{"compound": "monoclinic Br2ClSc", "space_group": "C2/m, #12", "method": "rVV10", "ΔHf [eV/atom]": -2.13}
{"compound": "In2Si2O7", "space_group": "C2/m", "method": "HSE06", "mean nearest-neighbour (NN) distance of indium for a coordination number of 6 [Å]": 2.174}
{"compound": "NaCaCdInBr6", "space_group": "R3", "method": "r2SCAN+SOC", "V/N [A^3/atom]": 32.1}
{"compound": "C40 tantalum disilicide", "method": "HSE06", "remark": "without LO-TO splitting", "highest-frequency Γ mode without LO–TO splitting [cm-1]": 422}
{"compound": "cubic germanium tetrafluoride", "space_group": "I-43m, #217", "system": "under 4 GPa pressure", "experiment": "GeF4 (I-43m) at ambient pressure: volume = 16.50 Å³/atom (diffraction)", "method": "vdW-DF-cx", "V/N [A^3/atom]": 13.5}
{"compound": "La2PtCuZn4", "space_group": "Amm2", "method": "PET-MAD-S 1.6 (machine-learned potential)", "wavenumber of the lowest-lying optical phonon at the Brillouin zone centre (negative if imaginary) [cm-1]": 55.53}
{"compound": "tetragonal CaIr3Ti2", "space_group": "P4/mmm, #123", "method": "MS1", "remark": "doubtful: it includes the strain energy of another functional's geometry", "ΔHf [eV/atom]": -0.71}
{"compound": "Hf2SnSe4Te2", "space_group": "C2/m", "method": "HSE06+D3(BJ)", "ΔHf [eV/atom]": -0.94}
{"compound": "tetragonal Mg6NZn2", "space_group": "P4/mmm, #123", "method": "HSE06", "ΔHf [eV/atom]": -0.20}
{"compound": "orthorhombic hafnium disulfide", "space_group": "Pbcn, #60", "method": "HSE06", "V/N [A^3/atom]": 21.8}
{"compound": "orthorhombic CuMgSc", "space_group": "Cmcm, #63", "method": "HSE06", "remark": "doubtful: it includes the strain energy of another functional's geometry", "ΔHf [eV/atom]": -0.16}
{"compound": "CdZn3Te4", "space_group": "P-4m2", "system": "-1.6% biaxial strain in the (001) plane", "method": "PBEsol", "strain energy [meV/atom]": 2.846, "half-trace of the in-plane stress tensor (compression negative) [GPa]": -0.988}
{"compound": "BaSbO3", "space_group": "R3", "experiment": "BaSbO3 (breathing-distorted cubic perovskite, Fm-3m): smallest direct gap = 2.54 eV (powder, 300 K, diffuse reflectance spectroscopy)", "method": "HSE06", "calculated energy gap [eV]": 3.42}
{"compound": "hexagonal Cu3Ir2Pt", "space_group": "P-6m2, #187", "system": "(0001) plane strained biaxially by +2.25%, remaining dimensions unchanged", "method": "rev-vdW-DF2", "density of states within about 0.2 eV of the Fermi energy [states/eV per atom]": 1.209, "strain energy [meV/atom]": 23.08, "half-trace of the in-plane stress tensor (compression negative) [GPa]": 11.41}
{"compound": "ScYIr4", "space_group": "F-43m", "method": "r2SCAN", "electron-phonon coupling constant λ": 0.464, "electron MFP at room temperature [nm]": 3.074}
{"compound": "trigonal BHg2", "space_group": "P-3m1, #164", "method": "PBEsol+D3", "remark": "doubtful: it includes the strain energy of another functional's geometry", "ΔHf [eV/atom]": 0.37}